Compound	Symmetry	Case	Functional	Atomic volume [A^3/atom]	expt.
monoclinic ordered Hf₀.₂₅Ti₀.₇₅O₂	C2/m, no. 12	-	DFT (PBEsol)	10.9	-
Sr2TiFeO6	Fm-3m	+3% uniaxial strain along [110]	PET-OMat-S (machine-learned potential)	12.3	-
hexagonal Rh₅B₄	P6₃/mmc, no. 194	at 15 GPa	PET-OMat-S (machine-learned potential)	10.4	Rh5B4 (P63/mmc) at ambient pressure: volume 10.72 Å³/atom (diffraction)
ZrF4	Ccce	at 6 GPa	r2SCAN+D3(BJ)	11.0	ZrF4 (P42/m) at ambient pressure: volume 12.04 Å³/atom (293 K, diffraction)
orthorhombic LiCuInS₃	Imm2, no. 44	at 4.5 GPa	PET-OMAD-S (machine-learned potential)	17.1	-
hexagonal NaMo₃Se₃	P6₃/m, no. 176	-1% biaxial strain in the (11-20) plane	GFN1-xTB (tight binding)	18.7	-
trigonal ScGaSb₂	P3m1, no. 156	-	DFT (PBEsol)	31.8	-
tetragonal GST124	I4̄m2, no. 119	-	DFT (PBE)	32.2	-
SnPb3Se4	Pm-3m	-	PBE+rVV10L	28.8	-
trigonal AuGaSe₂	P3m1, no. 156	-	DFT (PBE)	26.8	-
monoclinic zirconium tetrachloride	P2/c, no. 13	+1.2% uniaxial strain along [100]	DFT-LDA	24.9	unstrained ZrCl4 (P2/c): volume 27.82 Å³/atom (diffraction)
rhombohedral BiRuTi₂O₆	R3, no. 146	-	SevenNet-0 (machine-learned potential)	11.7	-